DFT results

PBE predicts that body-centered cubic niobium has a bulk modulus of 168 GPa. Experimentally, it has a bulk modulus of 163.78 GPa (298 K).
MACE-MPA-0 (machine-learned potential) gives CoPd2Fe [Cm] a bulk modulus of 158 GPa.
MACE-MPA-0 (machine-learned potential) predicts that Al3CuAg [R3m] has a bulk modulus of 87 GPa.
LDA gives SiGe [P6_3/mmc] a bulk modulus of 84 GPa.
MACE-MPA-0 (machine-learned potential) predicts that Pb4C3Ge [Amm2] has a bulk modulus of 67 GPa.
PBE+D3(BJ) gives VSSe [P3m1] a bulk modulus of 43 GPa.
PBE gives TiSiC2 [P3m1] a bulk modulus of 175 GPa.
SevenNet-0 (machine-learned potential) predicts that ZnCdO2 [P3m1] has a bulk modulus of 107 GPa.
MACE-MPA-0+D3(BJ) (machine-learned potential) predicts that wurtzite magnesium selenide [P6_3mc] has a bulk modulus of 51 GPa. In experiments on MgSe (Fm-3m), the bulk modulus is 62.8 GPa (powder, energy-dispersive X-ray diffraction under pressure).
CHGNet 0.3.0 (machine-learned potential) predicts that rutile tin dioxide [P4_2/mnm] has a bulk modulus of 148 GPa. Measurements on it find a bulk modulus of 205 GPa.
PET-OMat-S (machine-learned potential) gives NbFeN2 [P-4m2] a bulk modulus of 89 GPa.
GFN1-xTB (tight binding) predicts that Ga5ScN6 [Cm] has a bulk modulus of 103 GPa.